Nb4 Ta3 Zr1 (space group P4/mmm) was studied in DFT-PBEsol, where its room-temperature resistivity equals 30.3 μΩ-cm.

Within DFT (r2SCAN), ordered BaCa4Zn0.5Cd0.5 (space group I4/mmm) is found to have a DOS near EF (about ±0.4 eV) of 1.072 states/eV per atom, a highest Γ-point phonon frequency of the simulation cell of 170.4 cm⁻¹ and an enthalpy of mixing ΔH_mix from the P4/mmm end members BaCa4Zn and BaCa4Cd of 2.777 meV atom⁻¹.

Br6 Cu2 W1 (space group R-3) was studied in hybrid DFT (HSE06), where its largest on-site spin moment equals 1.562 Bohr magnetons.

Within vdW-DF3-opt1, La3FeBi (space group R3m) (+1% biaxial strain in the (0001) plane) is found to have a volume per atom of 28.9 Å^3/atom.

Cu1 In1 Sc1 (space group P63/mmc) was studied in HSEsol, where its volume per atom equals 18.4 Å^3/atom.

Within SCAN+rVV10, half-Heusler ScPtSb (-3% biaxial strain in the (110) plane) is found to have a theoretical electronic band gap of 0.66 eV.

Fr2RbBiH2F4 (space group I4/mmm) was studied in DFT-PBEsol, where its orientationally averaged electronic relative permittivity εr,∞ equals 3.156, its static refractive index n(0) averaged over directions equals 1.776 and its optical birefringence (extraordinary minus ordinary) equals 0.243.

Au2 In1 Ta2 (space group I4/mmm) was studied in DFT-PBEsol (remark: without LO-TO splitting), where its maximum zone-center phonon frequency (no LO-TO splitting) equals 156 cm⁻¹.

Within vdW-DF-cx, bismuth niobate (space group C2/c) is found to have an average electron effective mass of 1.10 m₀.

Within TPSS, Hf3 In1 Ti1 (space group Imm2) (remark: doubtful: it includes the strain energy of another functional's geometry) is found to have a formation energy from the elements of -0.07 eV per atom.

Within PET-OMat-S (machine-learned potential), baddeleyite-type hafnium oxide (+2% biaxial strain in the (010) plane) is found to have a volume per atom of 11.9 Å^3/atom. Experimentally, unstrained HfO2 (P21/c) has a volume of 11.53 Å³/atom (diffraction).

Sr2CdSn3 (space group Cm) was studied in MACE-MPA-0 (machine-learned potential), where its shear modulus (VRH average) equals 12.74 GPa, its Hill-averaged Young's modulus equals 33.82 GPa, its Poisson's ratio (Voigt–Reuss–Hill average) equals 0.327, its vL (polycrystal) equals 2.931 km/s, its transverse sound velocity vt of the polycrystalline aggregate equals 1.487 km/s and its Debye temperature (elastic) equals 158.1 K.